Calculated properties

crystal  symmetry  system  functional  remark  result  lab value
zinc-blende ZnS  -  -  HSE06 hybrid DFT  -  calculated energy gap 3.29 eV  band gap 3.7 eV (zinc blende)
AgLiS  No. 63  (100) slab, 4.5 Å thick film  DFT-LDA  -  electron affinity χ 3.46 eV  -
scandium aluminate  No. 12  (001) slab, 12.8 Å thick film  GGA-PBEsol  doubtful: it includes the strain energy of another functional's geometry  surface energy per unit area 1.03 J m-2  -
Mg₃CTe  No. 221  neutral vacancy on the C sublattice, 40-atom supercell, elemental reference states  SevenNet-l3i5 (machine-learned potential)  -  ΔE_f 0.77 eV  -
thallium gallium diselenide  No. 140  -  SevenNet-l3i5 (machine-learned potential)  -  atomic volume 27.7 Å^3/atom  volume 26.01 Å³/atom (diffraction)
In2GaN3  Cmc21  -  GFN1-xTB (tight binding)  -  incompressibility 84 GPa  -
monoclinic InGaO₃  -  (001) slab, 11.8 Å thick film  GGA-PBEsol  -  IP 6.56 eV  -
Si₄GeC₃  No. 215  N incorporated on the Ge sublattice, 1 out of 4  r2SCAN+rVV10  doubtful: it includes the strain energy of another functional's geometry  substitution energy -4.87 eV  -
CdGeCl₆  No. 146  freestanding sheet, 2-layer slab  SevenNet-l3i5+D3(BJ) (machine-learned potential)  -  cleavage energy 0.17 J m-2  -
ScTaGaAl  Pmm2  (110) surface, 4.7 Å film  GGA-PBE  -  calculated energy gap 0.00 eV  -
VNbO₄  No. 51  -  DFT-LDA  doubtful: it includes the strain energy of another functional's geometry  heat of formation -2.69 eV/atom  -
Al₃P₂As  No. 156  (11-20) slab, 9.8 Å thick film  r2SCAN+D3(BJ)  doubtful: it includes the strain energy of another functional's geometry  surface energy per unit area 1.11 J m-2  -
VCrBr₆  -  freestanding sheet  HSE06 hybrid DFT  doubtful: the cells may be in different spin or electronic states, so their differences needn't come from the stated change  IP 6.90 eV  -
CoPt₂NiAl₄  No. 38  Rh incorporated on the Ni sublattice, (001) biaxial strain ε_∥ = +1.5% (ordered-cell indexing), 1 of 4 sublattice sites  GGA-PBEsol  -  lattice parameter a 4.331 angstrom; b 5.698 angstrom; unit-cell parameter c 8.596 angstrom; average bond length at the dopant site (14 nearest neighbors) 2.757 angstrom; relative change in mean atomic volume 0.500 %  -
SrCaTiSnO₆  No. 47  -  r2SCAN meta-GGA  doubtful: the cell and its end members may not have kept one structure  Sr₂TiSnO₆–Ca₂TiSnO₆ mixing energy (P4/mmm endmembers as reference) 1.165 meV per atom  -
AlIn₃Ga₂As₆  No. 1  -  LAK  -  average electron effective mass 0.07 mₑ  -
SiGe2N4  P21/m  neutral Si vacancy, 28-atom cell  GGA-PBE  doubtful  net μ_spin per cell 4 Bohr magnetons  -
lithium nitride hydride  -  (001) surface slab, ~10 Å thick  BLYP  -  IP 1.81 eV  -
Hf₄SnGeSi₂O₁₆  No. 115  neutral vacancy on the O sublattice (site 1 of 4), 24-atom supercell, elemental reference states  TPSS  doubtful: it includes the strain energy of another functional's geometry  ΔE_f 5.61 eV  -
Fe₂GaAs  No. 4  (100) slab, 13.6 Å thick film  DFT-LDA  doubtful  surface energy per unit area 2.38 J m-2  -
Ge4STe3  Cm  Ga substituting for Ge (site 1 of 3), 6.25% Ga  r2SCAN meta-GGA  -  calculated energy gap between occupied and unoccupied states 0.000 eV  -
AlGaAs2  Cm  (010) surface, 4.0 Å film  PET-MAD-S 1.6+D3(BJ) (machine-learned potential)  -  surface energy per unit area 0.73 J m-2  -
Li₄Ag₂InBi  No. 160  -  GGA-PBEsol  -  elastic stiffness coefficient c33 101.3 GPa; elastic stiffness coefficient c44 19.08 GPa  -
cesium hexafluoroarsenate  No. 148  (11-20) slab, 11.1 Å thick film  MS2  doubtful: it includes the strain energy of another functional's geometry  surface energy per unit area 0.08 J m-2  -
Hf₃S₅Se  -  freestanding sheet  GGA-PBE  -  electron affinity χ 5.02 eV  -
IGZO  No. 160  -  GGA-PBE  -  lattice parameter a 3.354 angstrom; unit-cell parameter c 26.09 angstrom; density 6.153 g/cm^3; ⟨d_NN⟩ 2.008 angstrom; average distance from Ga to its 5 nearest neighbors 1.957 angstrom  InGaZnO4 (R-3m): density 6.1 g/cm³ (single crystal, epitaxial film, X-ray reflectivity)
InGaAlP₃  No. 156  (11-20) slab, 8.0 Å thick film  WC  -  IP 5.49 eV  -
KAuS  No. 63  (100) slab, 15.7 Å thick film  HSE06@PBE  -  calculated lowest direct bandgap 2.963 eV  -
Al₃Ga₃P₂As₃Sb  No. 8  -  r2SCAN meta-GGA  -  density 4.218 g/cm^3; ⟨d_NN⟩ 2.422 angstrom; lattice parameter a 14.90 angstrom; b 4.003 angstrom; unit-cell parameter c 9.580 angstrom; lattice angle β of the conventional cell 105.8 °  -
palladium ditelluride  No. 205  (001) slab, 6.8 Å thick film  r2SCAN meta-GGA  doubtful: it includes the strain energy of another functional's geometry  surface energy per unit area 0.21 J m-2  -
HfZrTiN3  Imm2  -  PET-MAD-S 1.6 (machine-learned potential)  -  atomic volume 11.2 Å^3/atom  -
MgZn₂Si₂GeP₆  No. 8  -  GGA-PBEsol  -  heat of formation -0.16 eV/atom  -